Calculated properties

SrLu2O4 (Pnma, No. 62) was studied in PBEsol ΔSCF, scaled to measurement, where its estimated lowest 4f→5d absorption energy of Ce³⁺ equals 2.65 eV.

Within r²SCAN+U ΔSCF, scaled to measurement, Ba3Sc2O5Cl2 (I4/mmm, No. 139) is found to have an estimated lowest 4f→5d absorption energy of Ce³⁺ of 3.49 eV.